Simulation summary

Formula  Space group  Case  Method  Remark  Result  experimental value
CdInAlSe₃Te  P1  -  DFT (PBEsol)  -  B0 32 GPa  -
LiGaSe₂ (lithium selenogallate)  I4̄2d  -  mBEEF  -  E_f -1.02 eV atom⁻¹  -
MgLaPd2Al  I-4m2  -  DFT (r2SCAN)  -  N(E) within ~0.2 eV of EF 0.530 states/eV per atom; Drude plasma energy ħω_p averaged over directions 4.810 eV; in-plane Drude plasma frequency 5.235 eV; unscreened plasma frequency along c 3.821 eV; directionally averaged resistivity–mean free path product 12.99 10⁻¹⁶ Ω m²; ρλ perpendicular to the c-axis 10.88 10⁻¹⁶ Ω m²  -
Mg₂SO  Cmmm  -  OFR2  -  calculated Eg^dir 2.388 eV  -
Al₂B₄As₅P  Cm  -  r2SCAN+rVV10  -  formation energy referenced to the P3m1 phases of AlB₂As₃ and AlB₂P₃ 12.78 meV atom⁻¹  -
Na₃Li₃TePo₂  Imm2  -  DFT (PBEsol)  -  lowest optical phonon frequency at Γ (imaginary shown as negative) 41.12 cm⁻¹; mean high-frequency relative permittivity 5.220; zero-frequency electronic refractive index (directional average) 2.285  -
In2AlN3  P3m1  -1% uniaxial strain along [0001]  DFT (r2SCAN)  -  average transverse strain 0.251 %  -
Cs₃H₂F  Immm  at a pressure of 1.5 GPa  r2SCAN+SOC  -  calculated Eg^dir 3.153 eV  -
SrAuZnGa₂  I4̄m2  -  PET-OMAD-S (machine-learned potential)  -  E_f -0.49 eV atom⁻¹  -
In3GaTeSeS2  Cm  -  rVV10  -  Voigt–Reuss–Hill shear modulus 13.44 GPa; E_Hill 34.57 GPa; Γ-point frequency of the computational cell's topmost phonon branch 283.0 cm⁻¹; formation energy referenced to the Cm phases of Ga₄TeSeS₂ and In₄TeSeS₂ -0.643 meV atom⁻¹; Hill-averaged Poisson ratio 0.286  -
In₅GaSb₅As  P3m1  -  DFT (PBEsol)  without LO-TO splitting  highest optical phonon frequency at Γ 205 cm⁻¹  -
KAlO₃  P4mm  -  DFT (PBEsol)  without LO-TO splitting  highest optical phonon frequency at Γ 710 cm⁻¹  -
Sc₂RuIr  Fm3̄m  -  TPSS  -  V/N 16.4 Å3/atom  -
Co₂AgAl  P3m1  +2% axial strain along [11̄00] at fixed cross-section  hybrid DFT (HSE06)  -  total magnetic moment per atom 1.04 μB per atom  -
GeHfO4  P21/c  -  r2SCAN+D3(BJ)-ATM  -  electron band mass 0.45 m0  -
Zn₂SnS₂Se  P3m1  -  DFT (r2SCAN)  -  directionally averaged hole effective mass (harmonic mean) 1.011 m0  -
Ni₃InSn₂  P6/mmm  (0001)-plane biaxial strain: -1.5%  hybrid DFT (HSE06)  -  V/N 16.6 Å3/atom  -
PtPdAgAl  P4mm  -  DFT (r2SCAN)  -  phonon-limited basal-plane resistivity at room temperature 4.459 uOhm cm; ρc (phonon-limited, 300 K) 3.560 uOhm cm; dimensionless electron–phonon coupling λel-ph 0.176; electronic mean free path at room temperature 29.76 nm  -
Sc2RuPt  P4/mmm  +2% biaxial strain in the (100) plane  hybrid DFT (HSE06)  -  lowest optical phonon frequency at Γ (imaginary shown as negative) 122.7 cm⁻¹  -
HgMg₅S₃Se₃  P3m1  -  PET-OMat-S+D3(BJ) (machine-learned potential)  without LO-TO splitting  highest optical phonon frequency at Γ 384 cm⁻¹  -
SrZn₂As₂  I4/mmm  -  BEEF-vdW  -  E_f -0.59 eV atom⁻¹  -
ordered ZnSe₀.₅Te₀.₅  R3m  (0001)-plane biaxial strain: +2%  DFT (r2SCAN)  -  a 4.253 Å; lattice constant c 20.17 Å; mass density 5.318 g/cm3; average nearest-neighbor distance 2.521 Å; minimum first-shell coordination distance d_min of Te 2.623 Å; longest center-to-vertex distance in the Te coordination polyhedron 2.644 Å  -
tetragonal lead(II) tungstate  -  initial space group C2/c  DFT (PBEsol)  without LO-TO splitting  highest optical phonon frequency at Γ 899 cm⁻¹  highest zone-centre phonon 906 cm⁻¹ (scheelite, 300 K, Raman scattering)
Ga₂Al₃As₃Sb₂  Imm2  -  DFT (r2SCAN)  -  a 4.152 Å; lattice parameter b 4.156 Å; lattice constant c 29.33 Å; mass density 4.519 g/cm3; average nearest-neighbor distance 2.529 Å  -
KNbSe₂  P6₃/mmc  -  DFT (PBEsol)  -  E_f -1.05 eV atom⁻¹  -
Y₃AgAl₅  P6̄2m  -  DFT (PBEsol)  -  electrical resistivity at 300 K 36.1 uOhm cm  -
CsKIn₂O₂  Cm  -  hybrid DFT (HSE06)  -  V/N 26.2 Å3/atom  -
Cu2AlBS4  I-4  +1.6% biaxial strain in the (001) plane  optB88-vdW  without LO-TO splitting  highest optical phonon frequency at Γ 573 cm⁻¹  -
Li₂PdO₂  Immm  -  DFT (r2SCAN)  -  lowest optical phonon frequency at Γ (imaginary shown as negative) 235.5 cm⁻¹; lattice thermal conductivity at room temperature, averaged over x, y and z 23.14 W/m·K; mean phonon thermal conductivity κph at room temperature, excluding phonon-isotope scattering 24.08 W/m·K  -
MnRhPtAl  F4̄3m  -  hybrid DFT (HSE06)  -  lowest optical phonon frequency at Γ (imaginary shown as negative) 161.0 cm⁻¹  -
TiTaHfRu₃  P3m1  -  DFT (PBEsol)  -  B0 239 GPa  -
Ga₂PbBr₆  R3  (0001)-plane biaxial strain: -3%  HSE06+D3  -  lowest optical phonon frequency at Γ (imaginary shown as negative) 22.63 cm⁻¹  -